Calculated properties

PdSnF6 in R-3; HSE06 hybrid DFT; maximum magnetic moment on an individual atom: 1.51 μ_B; magnetisation μ_0M: 0.00 T; E(lowest non-FM order) − E(FM): -5 meV per magnetic atom
Mn4Ta2O9 in P-3c1; r2SCAN meta-GGA; heat of formation: -2.52 eV atom⁻¹
HfNb3C2Te4 in P-3m1; DFT (PBE); magnetic moment per atom: 0.00 μB per atom
K2HfS3 in Fddd; G₀W₀@r2SCAN; computed minimum direct gap minus fundamental gap from G0W0, excluding exciton binding: 0.19 eV
Ca2ZnN2 in I4/mmm; DFT (PBE); computed lowest direct bandgap: 1.01 eV [experiment: smallest direct gap = 1.9 eV (crystalline Ca2ZnN2, powder)]
Lu2MgO4 in Fd-3m; r2SCANh; computed energy band gap: 5.19 eV
NaLiSnTe2 in P4/nmm; HSEsol; magnetic moment per atom: 0.00 μB per atom
Rh6Sn5B2 in P-62m; DFT (PBE); atomic volume: 16.6 Å^3/atom [experiment: volume = 15.92 Å³/atom (diffraction)]
La2BiO3Br3 in Cmme; r2SCAN meta-GGA; crystallographic density D_x: 6.37 g cm⁻³; atomisation energy per atom: 5.13 eV atom⁻¹
K2InGaTe4 in I-4; r2SCAN meta-GGA; crystallographic density D_x: 4.16 g cm⁻³; formation energy with respect to competing phases: 45 meV per atom; atomisation energy per atom: 2.83 eV atom⁻¹
Er6Y2Se7 in Fm-3m; r2SCAN meta-GGA; heat of formation: -1.81 eV atom⁻¹
Tl2PtI5Cl in Pc; r2SCAN+rVV10; crystallographic density D_x: 6.84 g cm⁻³; formation energy with respect to competing phases: 9 meV per atom; atomisation energy per atom: 2.70 eV atom⁻¹
GdScGe in Pnma; r2SCAN meta-GGA; heat of formation: -0.87 eV atom⁻¹
LiTlHgTe2 in I-4m2; HSE06 hybrid DFT; computed lowest direct bandgap: 1.65 eV
KZn4SbP2 in R-3m; DFT (PBE); crystallographic density D_x: 4.42 g cm⁻³; formation energy with respect to competing phases: 27 meV per atom; atomisation energy per atom: 2.13 eV atom⁻¹; electronic density of states at the Fermi level N(E_F): 0.146 per eV per atom
K6Mn9Te4O24 in P-1; r2SCAN+U (remark: the magnetic order is undecided); magnetic moment per atom: 0.12 μB per atom
Nb7Si2O11 in P-3m1; r2SCAN meta-GGA; computed energy band gap: 0.00 eV
NaMgAlO3 in C2/m; r2SCAN meta-GGA; heat of formation: -2.79 eV atom⁻¹
Mg2B6O11 in C2; r2SCAN0; magnetic moment per atom: 0.00 μB per atom
KBe6Se2 in P-3; the learned potential PET-MAD, at its own relaxed structure and not DFT's; volume V after geometry optimisation with a machine-learned force field: 15.98 Å^3/atom; ML-potential energy of formation for structures optimised with the same potential: -0.203 eV atom⁻¹; energy relative to competing phases from a machine-learning potential at its own optimized geometries: 356 meV per atom
BaSF in C2/m; r2SCAN+rVV10; incompressibility: 51 GPa
Mg2MnRh5B2 in P4/mbm; r2SCAN meta-GGA; atomic volume: 12.8 Å^3/atom
NiFe2TiO6 in R3; r2SCAN+U; maximum magnetic moment on an individual atom: 3.95 μ_B; magnetisation μ_0M: 0.92 T; E(lowest non-FM order) − E(FM): -63 meV per magnetic atom
2H-MoTe2 in P63/mmc; DFT (PBE); magnetic moment per atom: 0.00 μB per atom